{"formula": "Ga2SbTe4", "sg": "I4/m, #87", "xc": "HSE06 hybrid DFT", "density of states within about 0.2 eV of the Fermi level [states/eV per atom]": 0.647, "shear modulus (Hill average) [GPa]": 10.82, "Young's modulus (Hill average) [GPa]": 26.09, "elastic constant C11 [GPa]": 33.25, "elastic constant C12 [GPa]": -1.69, "elastic constant C13 [GPa]": 4.92}
{"formula": "Ta2BaO6", "sg": "P4/mmm, #123", "experimental value": "Ta2BaO6 (phase not stated): static permittivity = 22 (film)", "xc": "DFT (PBEsol)", "remark": "doubtful: two programs disagree under PBEsol", "static permittivity": 134.6}
{"formula": "BeO", "sg": "I4/m, #87", "experimental value": "BeO (P63mc): volume = 6.90 Å³/atom (diffraction)", "xc": "HSE06 hybrid DFT", "volume [Å³/atom]": 7.9}
{"formula": "LaScPd2Ga2", "sg": "P-3m1", "xc": "DFT (PBEsol)", "volume [Å³/atom]": 19.4}
{"formula": "NaPN2", "sg": "Fd-3m, #227", "xc": "HSE06 hybrid DFT", "density [g/cm³]": 2.759, "mean distance to the nearest neighbour [Å]": 1.951, "lattice constant a [Å]": 7.335, "mean distance from the Na site to its 20 nearest neighbours [Å]": 3.095}
{"formula": "Ag3AsO4", "sg": "P-43n", "experimental value": "band gap = 1.55 eV (powder, diffuse reflectance)", "xc": "HSE06 hybrid DFT", "calculated band gap [eV]": 1.24}
{"formula": "Zn2LaBaSi2", "sg": "P-3m1, #164", "case": "-2% (0001) biaxial strain", "xc": "HSE06 hybrid DFT", "volume [Å³/atom]": 24.1}
{"formula": "Al2GaAs2Sb", "sg": "Imm2, #44", "case": "+2.4% (010) biaxial strain", "xc": "r2SCAN meta-GGA", "lattice constant a [Å]": 4.227, "lattice constant b [Å]": 12.23, "lattice constant c [Å]": 5.967, "density [g/cm³]": 4.254, "mean distance to the nearest neighbour [Å]": 2.509, "shortest distance from Al to its first shell of neighbours [Å]": 2.479}
{"formula": "CaIn2O4", "sg": "Cmcm", "xc": "r2SCAN+D3(BJ)", "volume [Å³/atom]": 12.5}
{"formula": "RuNbC", "sg": "P3m1, #156", "xc": "PET-MAD-S 1.6 (machine-learned potential)", "lowest optical phonon at the zone centre (negative if imaginary) [cm⁻¹]": 178.8}
{"formula": "NbTaAu3Ag3S8", "sg": "C222, #21", "xc": "AM05", "volume [Å³/atom]": 25.9}
{"formula": "Zn2AsBr", "sg": "I-42d, #122", "xc": "r2SCAN meta-GGA", "calculated band gap [eV]": 1.70}
{"formula": "L10 NiMn", "sg": "P4/mmm, #123", "experimental value": "NiMn (L1_0, P4/mmm): band gap = 0 eV (a metal, no gap)", "xc": "optB88-vdW", "calculated band gap [eV]": 0.00}
{"formula": "Al4InP3As2", "sg": "R3m, #160", "case": "1.5 GPa", "xc": "r2SCAN meta-GGA", "remark": "without LO-TO splitting", "top optical phonon [cm-1]": 473}
{"formula": "Cu2SiS3", "sg": "Cmc21", "case": "+2.25% biaxial strain in the (010) plane, other dimensions held", "xc": "r2SCAN+D3(BJ)", "mean electronic relative permittivity": 7.843, "long-wavelength refractive index (mean over directions)": 2.800}
{"formula": "NbTaCaO6", "sg": "Cm, #8", "xc": "r2SCAN meta-GGA", "lowest optical phonon at the zone centre (negative if imaginary) [cm⁻¹]": 131.1, "mean electronic relative permittivity": 3.838, "long-wavelength refractive index (mean over directions)": 1.959}
{"formula": "GaCdPdBa", "sg": "R3m, #160", "case": "uniaxial strain ∥ [0001]: +2%", "xc": "DFT (PBEsol)", "volume [Å³/atom]": 25.8}
{"formula": "AlN", "experimental value": "band gap = 6.2 eV (2H, 300 K)", "xc": "r2SCAN+rVV10", "calculated smallest direct gap [eV]": 4.922}
{"formula": "Zn5CdS4Te2", "sg": "Cm, #8", "xc": "DFT (PBEsol)", "remark": "doubtful", "mean electronic relative permittivity": 7.202, "long-wavelength refractive index (mean over directions)": 2.684}
{"formula": "MoPt2-type Pt2W", "case": "8 GPa", "xc": "HSE06 hybrid DFT", "calculated band gap [eV]": 0.00}
{"formula": "CuGePS", "sg": "R3m, #160", "case": "shear strain of +3.38% between the [1-100] and [11-20] directions", "xc": "PET-OMAD-S (machine-learned potential)", "lowest optical phonon at the zone centre (negative if imaginary) [cm⁻¹]": 65.62}
{"formula": "FeBa2O3", "sg": "Immm, #71", "xc": "DFT (PBEsol)", "net moment [μB/atom]": 0.48}
{"formula": "GaIn2ScN4", "sg": "C2/m, #12", "xc": "PET-OMat-S (machine-learned potential)", "volume [Å³/atom]": 11.9}
{"formula": "B1 PbS", "case": "+2% biaxial strain in (111), no Poisson relaxation", "xc": "DFT (PBEsol)", "energy relative to the unstrained cell [meV/atom]": 8.214, "mean in-plane stress, positive in tension [GPa]": 2.456}